First-principles data

formula  symmetry  case  method  remark  result  observed
Ca1 O4 Ti2  Cmcm  under biaxial strain of +1% in the (001) plane  PBEsol  -  density of states N(E) averaged over approximately EF ± 0.4 eV 0.429 states/eV per atom; strain energy 2.175 meV per atom; average of the two in-plane principal stresses (tension taken as positive) 3.433 GPa  -
Cu1 Ta9  Cmmm  at 1.5 GPa  PET-OMAD-S (machine-learned potential)  -  atomic volume 17 Å³/atom  -
As6 Ga1 In7 P2  Pmm2  -  SCAN0  -  theoretical band gap 1.3 eV  -
As1 I1 Sr2  R-3m  -  HISS  -  effective mass of electrons 0.40 mₑ  -
SrCd2Sn2  P21/m  on the lattice of SrZn2Sn2  PBEsol  -  theoretical band gap 0.0 eV  -
Hf4 S3 Se1 Te4  Cm  -  vdW-DF-C09  doubtful: it includes the strain energy of another functional's geometry  formation energy from the elements -1.2 eV atom⁻¹  -
Cd1 Zn7  Fm-3m  -  GAM  -  bulk modulus K 56 GPa  -
Na2BaPb2Te4  C2/m  -  HSE06  -  theoretical Eg (direct) 1.136 eV  -
monoclinic Ba2BiTaO6  -  +1% [100] uniaxial strain  PBEsol  -  atomic volume 16 Å³/atom  -
Co2 Ni2 Pd3  R3m  -  PBEsol  -  atomic volume 12 Å³/atom  -
CdSnZn2Te4  Aem2  -  r2SCAN  -  effective mass of electrons 0.23 mₑ  -
Co3Pd2  R-3m  spins alternating (11-20) planes  PBEsol  -  atomic volume 12 Å³/atom  -
Al1 Co2 Nb1 Ru2  Imm2  -  r2SCAN  -  density of states N(E) averaged over approximately EF ± 0.2 eV 0.912 states/eV per atom  -
Cu1 O8 S2 Zn1  C2/m  under biaxial strain of +2.25% in the (001) plane  PBEsol+DMFT  -  largest long-lived d-shell local moment in the paramagnetic state 0.965 μB; largest instantaneous d-shell magnetic moment 0.988 μB  -
MnFe4PdNi2  Pmmm  -  MACE-MPA-0 (machine-learned potential)  -  formation energy from the elements 0.0 eV atom⁻¹  -
Bi1 O6 Pb2 Sc1  Fm-3m  -  r2SCAN  -  atomic volume 14 Å³/atom  -
Al3 As6 Ga4 In1 Sb2  Cm  +2.4% [100] uniaxial strain  r2SCANh  -  theoretical Eg (direct) 1.035 eV  -
Ag7 Cu2  P-31m  at 3 GPa  HSE06  -  atomic volume 16 Å³/atom  -
Ag1 Au7 Cu1 Sn3  Imm2  +2.4% uniaxial deformation along [010], cell otherwise fixed  MACE-MPA-0 (machine-learned potential)  -  strain energy 3.215 meV per atom; uniaxial normal stress (compression negative) 2.181 GPa  -
Rh2 Ta1 Ti1  P4/mmm  -  PBEsol  -  density of states N(E) averaged over approximately EF ± 0.2 eV 1.091 states/eV per atom; average electron speed at the Fermi level 4.154 10⁵ m/s  -
C5 Si2 Ti1 V2  P3m1  under biaxial strain of -0.5% in the (0001) plane  mBEEF  doubtful: the average over energy may be far from the value at the Fermi level itself, and can even change the other way  density of states N(E) averaged over approximately EF ± 0.2 eV 0.376 states/eV per atom  -
C4H5N3O5  P-1  -  rVV10  -  a-axis length 6.236 Å; b 6.868 Å; cell length c 8.129 Å; density 1.804 g/cc; average nearest-neighbor distance ⟨dNN⟩ 1.150 Å  a = 6.302, b = 6.923, c = 8.233 Å (single crystal, 170 K, single-crystal X-ray diffraction, on the paper's own axes)
Zr2Rh2GaAl  P-6m2  -  PBEsol  -  density of states N(E) averaged over approximately EF ± 0.2 eV 0.586 states/eV per atom; G_Hill 58.11 GPa; aggregate Young's modulus Y (VRH) 155.6 GPa; C11 280.8 GPa; C12 142.2 GPa; C13 106.0 GPa  -
As1 Cs2 F6 K1  Fm-3m  -  HSE06  -  theoretical band gap 6.0 eV  -
Al4 B3 N8 Sc1  P3m1  -  rev-vdW-DF2  -  atomic volume 8 Å³/atom  -
In3 Pb1 Ru2  Pmma  -  MACE-MPA-0 (machine-learned potential)  -  bulk modulus K 87 GPa  -
F9 Ga1 Sc2  P-3m1  -3.6% uniaxial deformation along [0001], cell otherwise fixed  PBEsol  doubtful  harmonic average of the effective mass of holes over crystal directions 3.016 mₑ  -
HgBr2 (mercuric bromide)  Cmc21  at 4.5 GPa  LDA  -  theoretical Eg (direct) 1.441 eV  HgBr2 (Cmc21) at ambient pressure: band gap = 3.5 eV (end member of Hg(Br,I)2 series)
Br6 Ga1 Pd1  P-1  -  PBEsol  -  atomic volume 25 Å³/atom  -
La3 Pt4 Sc1  P4/mmm  -  vdW-DF-cx+U  doubtful  density of states N(E) averaged over approximately EF ± 0.2 eV 0.736 states/eV per atom  -
Bi2 Hf1 P2 Ti3  P3m1  -  SCAN+rVV10  -  atomic volume 19 Å³/atom  -
Al3 Cu2  P-3m1  (10-10) biaxial strain, ε∥ = +1.6%, ε⊥ = 0  MN15-L  -  theoretical band gap 0.0 eV  -